DFT results

| Compound | Space group | Method | Remark | Result | experiment |
|---|---|---|---|---|---|
| LiBe2CrO4 | P3m1 | r2SCAN+U | - | volumetric mass density 3.62 g/cm3 | - |
| Hf2GeO6 | I41/a, No. 88 | HSE | - | volume per atom 10.6 Å³/atom | - |
| KBS2O8 | P1, No. 1 | r²SCAN | - | volumetric mass density 2.55 g/cm3; atomization energy per atom 4.69 eV/atom | - |
| U9B2N9 | Cmmm, No. 65 | r²SCAN | - | volumetric mass density 13.64 g/cm3; energy above the lowest-energy combination of other phases 13 meV per atom; atomization energy per atom 6.65 eV/atom; DOS at the Fermi level 0.58 per eV per atom | - |
| IrCuAl2 | Cmme | r²SCAN | - | volume per atom 13.3 Å³/atom | - |
| TaTiLaO6 | P-31c, No. 163 | HSE | - | formation energy from the elements -3.32 eV/atom | - |
| AlLiSi | F-43m, No. 216 | GGA-PBE | - | volume per atom 17.4 Å³/atom | volume = 17.38 Å³/atom (diffraction) |
| Bi2Pb3Te6 | R-3m, No. 166 | r2SCAN+rVV10 | - | vacuum level offset ΔE_vac between the two sides of an isolated layer 0.00 eV | - |
| CuSi4P3 | Pc, No. 7 | r²SCAN | - | formation energy from the elements -0.20 eV/atom | - |
| FeLaTeO6 | P312, No. 149 | r2SCAN+U | - | formation energy from the elements -2.20 eV/atom | - |
| NbBiSe2Br5 | F222, No. 22 | r2SCAN+D4 | - | volumetric mass density 4.92 g/cm3; energy above the lowest-energy combination of other phases 26 meV per atom | - |
| Cr2Mn3S6 | P-3m1, No. 164 | HSE | - | bandgap calculated with the HSE06 hybrid functional 1.37 eV | - |
| Zn2Ca2P2Te | P63/mmc, No. 194 | r2SCAN+rVV10 | - | formation energy from the elements -1.10 eV/atom | - |
| TcVF6 | R-3, No. 148 | r2SCAN+U | - | volumetric mass density 4.06 g/cm3 | - |
| AlInCs2H6 | Fm-3m, No. 225 | r²SCAN | - | net magnetization 0.00 Bohr magnetons per atom | - |
| elpasolite Cs2NaLuBr6 | Fm-3m | r2SCAN+rVV10 | - | volumetric mass density 4.55 g/cm3; energy above the lowest-energy combination of other phases -15 meV per atom; atomization energy per atom 3.70 eV/atom | Cs2NaLuBr6 (Fm-3m): density = 4.3 g/cm³ (Ce-doped) |
| inverse Heusler AlNiCo2 | - | r²SCAN | - | volume per atom 11.3 Å³/atom | - |
| PdK2F6 | P-3m1, No. 164 | HSE | - | calculated minimum direct band gap 4.39 eV | - |
| NbKF6 | Fm-3m, No. 225 | GGA-PBE | - | net magnetization 0.00 Bohr magnetons per atom | - |
| Cr3Cs4Br2Cl10 | Cm, No. 8 | r2SCAN+U | the magnetic order is undecided | net magnetization 0.53 Bohr magnetons per atom | - |
| Pt2Eu | P63/mmc, No. 194 | r²SCAN | - | volumetric mass density 15.41 g/cm3; energy above the lowest-energy combination of other phases 67 meV per atom; atomization energy per atom 5.51 eV/atom; DOS at the Fermi level 0.87 per eV per atom | - |
| MnCoSr2O5 | Cm, No. 8 | r²SCAN | - | volume per atom 12.8 Å³/atom | - |
| TiCu4O5 | P21/m, No. 11 | the learned potential PET-MAD, at its own relaxed structure and not DFT's | - | volume V from ML-potential-only geometry optimization 13.34 Å³/atom; E_form (relaxed and evaluated with an ML potential) -1.328 eV/atom; energy relative to competing phases after MLIP-only relaxation 110 meV per atom | - |
| NbO2I | Pnma, No. 62 | r2SCAN+rVV10 | - | volumetric mass density 4.94 g/cm3; energy above the lowest-energy combination of other phases 49 meV per atom; atomization energy per atom 5.67 eV/atom | - |
| Co5Fe4Ge3 | P3m1, No. 156 | r²SCAN | - | net magnetization 1.42 Bohr magnetons per atom | - |
| Bi2AgNaTe4 | Imma, No. 74 | r2SCAN+rVV10 | - | volumetric mass density 7.22 g/cm3; energy above the lowest-energy combination of other phases 20 meV per atom; atomization energy per atom 2.83 eV/atom | - |
| Rh2NaB2 | Fddd, No. 70 | r²SCAN | - | formation energy from the elements -0.34 eV/atom | - |
| PdMg7 | P21/m, No. 11 | r²SCAN | - | volume per atom 20.2 Å³/atom | - |
| Fe2BaO4 | P6322, No. 182 | GGA-PBE | - | volume per atom 16.2 Å³/atom | Fe2BaO4 (Cmc21): volume = 15.40 Å³/atom (diffraction) |
| La2Ir3Si5 | Ibam | r²SCAN | - | net magnetization 0.00 Bohr magnetons per atom | - |
| MoGeSb | Pmmn | r²SCAN | - | volumetric mass density 8.77 g/cm3; energy above the lowest-energy combination of other phases 128 meV per atom; atomization energy per atom 3.99 eV/atom; DOS at the Fermi level 0.39 per eV per atom | - |
| WCaO4 | Cmcm, No. 63 | r²SCAN | - | G-modulus 24 GPa; Young's modulus E 60 GPa | WCaO4 (I41/a): Young's modulus = 96 GPa; WCaO4 (tetragonal, I41/a): shear modulus = 37.18 GPa (295 K, Hill average of measured adiabatic single-crystal elastic constants) |